Computed values

According to HSE06@PBE, Cd2HfGeO6 (R3) has a theoretical smallest direct gap of 3.502 eV.
According to r²SCAN, Cs2PbSe3 (C2/m) has a mean distance from the Pb site to its 4 nearest neighbours of 2.641 Å.
At the PBE level, KCaCO3F (P-6m2) shows a volume of 14.9 Å³/atom. In experiments on it, the volume is 14.32 Å³/atom (293 K, diffraction).
According to LDA, SrAl2HfO6 (P4/mmm) (remark: doubtful: it includes the strain energy of another functional's geometry) has an energy of formation of -3.48 eV/atom.
At the LDA level, WC-type vanadium(IV) carbide shows an energy of formation of -0.16 eV/atom. In experiments on VC (Fm-3m), the formation enthalpy is -0.523 eV/atom (298 K).
According to CHGNet 0.3.0 (machine-learned potential), CaTaNb2O6 (Amm2) ((100)-plane biaxial strain: -4.5%, cell clamped out of plane) has an energy relative to the unstrained cell of 80.12 meV/atom and a mean in-plane stress, positive in tension of -23.66 GPa.
At the WC level, ScAlN2 (P4/mmm) shows a theoretical smallest direct gap of 0.623 eV.
According to PBE, MgZnO2 (Pmn21) has a static permittivity of 7.8.
At the r²SCAN level, Ca3Mn2O7 (Cmc21) shows a longest distance from Mn to its first shell of neighbours of 1.922 Å.
At the GW (G0W0 from PBE) level, lutetium oxyselenide (P-3m1) (remark: doubtful) shows a theoretical band gap of 3.29 eV.
At the r²SCAN level, rubidium trifluorocadmate (Pm-3m) shows a mean electron mass of 0.44 m_e.
At the PBE level, Ca2Ag3Ga3 (Pm) (+1.5% (010) biaxial strain) shows a longest distance from Ca to its first shell of neighbours of 3.940 Å and a strain normal to the (010) plane of -1.068 %.
According to MEAM (force field), Fe3Co2Ni7 (Amm2) (remark: without LO-TO splitting) has a top optical phonon of 306 cm-1.
At the PBE level, WMoCo6 (P-6m2) (under 10 GPa) shows a lattice constant a of 5.044 Å, a lattice constant c of 4.042 Å, a density of 11.81 g/cm³, a mean distance to the nearest neighbour of 2.466 Å, a shortest distance from W to its first shell of neighbours of 2.518 Å and a longest distance from W to its first shell of neighbours of 2.522 Å.
According to MACE-MPA-0 (machine-learned potential), BaPbHf2O6 (P4/mmm) (-1.5% (001) biaxial strain) has a volume of 14.3 Å³/atom.
At the rigid-ion Morse (force field) level, LiNbO3-type manganese metastannate shows a shear modulus (Hill average) of 90.32 GPa, a Young's modulus (Hill average) of 229.4 GPa, a Poisson's ratio (Hill average) of 0.270, a longitudinal speed of sound in a polycrystal of 6.783 km/s, a transverse speed of sound in a polycrystal of 3.806 km/s and an elastic Debye temperature of 553.8 K.
At the SCAN level, Si6Ge5Sn (P3m1) (+2% uniaxial strain along [0001]) shows a theoretical band gap of 0.00 eV.
At the PET-OMat-S (machine-learned potential) level, NbCo3 (Pm-3m) (constrained to the NbIr3 lattice) shows a lowest optical phonon at the zone centre (negative if imaginary) of 111.3 cm⁻¹.
According to PBE, ScGaAlN3 (I4mm) (uniaxial strain ∥ [110]: +3%) has a theoretical smallest direct gap of 0.867 eV.
At the r²SCAN level, a 2D sheet of thallium phosphide shows a density of states at the Fermi level of 0.444 states/eV per atom.
According to LAK, Ti3Co3Ge2Si (P-62m) (-4.5% (0001) biaxial strain) has a theoretical band gap of 0.00 eV.
According to PBE, beta-zinc pyrovanadate (C2/m) (under 3 GPa) has a lattice constant a of 6.561 Å, a lattice constant b of 8.509 Å, a lattice constant c of 5.007 Å, a density of 4.235 g/cm³ and a mean distance to the nearest neighbour of 1.774 Å.
At the PBE level, NbPdSi2 (Pmma) (remark: doubtful: it includes the strain energy of another functional's geometry) shows an energy of formation of -0.42 eV/atom.
At the PBE level, Sn6O (P-31m) (under 8 GPa) shows a theoretical band gap of 0.00 eV.
At the PBE level, chalcopyrite NaPN2 (-0.8% (001) biaxial strain) (remark: doubtful) shows a hole mass (harmonic mean over directions) of 1.832 m_e.
At the MACE-MPA-0 (machine-learned potential) level, Al2TaNbS8 (C2) ((001)-plane biaxial strain: +3%, cell clamped out of plane) shows an energy relative to the unstrained cell of 5.499 meV/atom and a mean in-plane stress, positive in tension of 0.973 GPa.
At the PBEsol level, stishovite (silicon(IV) oxide) (uniaxial [100] strain of +3%, laterally clamped) shows a mean distance to the nearest neighbour of 1.773 Å, a shortest distance from O to its first shell of neighbours of 1.773 Å and a longest distance from O to its first shell of neighbours of 1.852 Å.
According to PBEsol, rock-salt LaN (Fm-3m) has a density of 7.003 g/cm³, a mean distance to the nearest neighbour of 2.627 Å, a lattice constant a of 5.254 Å and a mean distance from the N site to its 6 nearest neighbours of 2.627 Å. Measurements on it find a density of 6.73 g/cm³ (cubic, 298 K) and a = 5.28 Å (rock-salt).
At the rev-vdW-DF2 level, WMo3Se8 (Pmm2) ((010)-plane biaxial strain: -3.6%, cell clamped out of plane) shows an energy relative to the unstrained cell of 40.68 meV/atom and a mean in-plane stress, positive in tension of -9.291 GPa.
At the PET-OMat-S (machine-learned potential) level, NiAs-type IrSn (uniaxial strain ∥ [1-100]: +1.5%) shows a volume of 20.0 Å³/atom. Experiment gives unstrained IrSn (P63/mmc) a volume of 19.05 Å³/atom (diffraction).
At the SevenNet-0 (machine-learned potential) level, RbTa2O5 (Cmmm) shows a volume of 13.1 Å³/atom.
At the PBE level, CsPbF2I (Pmmm) shows a theoretical smallest direct gap of 3.079 eV.